DFT results

| Compound | Space group | System | Theory | Remark | Result | expt. |
|---|---|---|---|---|---|---|
| Hf2Zr2CrN5 | Immm, #71 | spin-paired calculation | PBEsol | - | theoretical band-gap energy 0.00 eV | - |
| LaRuPtSi2 | P4/nmm, #129 | - | HSE06 | - | density of states N(E) averaged over approximately EF ± 0.2 eV 0.310 states/eV per atom | - |
| YMnCuAs2 | I-4m2, #119 | using the YMnCuP2 cell parameters | PBEsol | - | mean nearest-neighbour (NN) spacing 2.419 Å; mean bond length between the As site and its 5 nearest neighbours 2.312 Å | - |
| Mn3N | P-6m2, #187 | - | RPA@PBEsol | doubtful: it includes the strain energy of another functional's geometry | ΔHf -0.20 eV atom⁻¹ | Mn3N (phase not stated): formation enthalpy = -31.2 kcal/mol (298 K) |
| Ga5Al3Se5S3 | P3m1 | at 6 GPa | r²SCAN+D3(BJ) | - | mean atomic volume 20.7 Å^3/atom | - |
| elemental silicon | C2/m, #12 | - | r2SCAN | - | lattice parameter a 10.71 Å; unit-cell parameter b 3.839 Å; cell length c 6.537 Å; calculated density 2.167 g/cm³; mean nearest-neighbour (NN) spacing 2.336 Å; conventional unit cell angle β 106.1 deg | Si (phase not stated): density = 2.33 g/cm³ (p+ diffused layer) |
| Zn2BiSbO6 | R-3, #148 | - | RPA@r²SCAN | - | ΔHf -1.55 eV atom⁻¹ | - |
| CsNpCuS3 | Cmcm, #63 | uniaxial strain ε = +1% along [010] | PBEsol | - | net spin moment 0.50 μB/atom | - |
| Zr6Al2BC | R-3m | - | PBEsol | - | mean atomic volume 18.6 Å^3/atom | - |
| ZnAlNSe | R3m, #160 | - | MACE-MPA-0 (machine-learned potential) | - | minimum optical phonon frequency ω_min at the Γ point (imaginary modes negative) 114.8 1/cm | - |
| scheelite-type calcium molybdenum oxide | - | - | GW (G₀W₀@PBE) | - | theoretical Eg^dir 5.598 eV | band gap = 4.5 eV (tetragonal scheelite, single crystal, optical absorption) |
| Y3Ni2ZnAl3 | P-62m, #189 | - | PBEsol+DMFT | - | largest paramagnetic-state d-shell local moment at long times 0.045 μB; maximum short-time (τ = 0) d-shell moment 1.007 μB; mass enhancement m*/m 1.078 | - |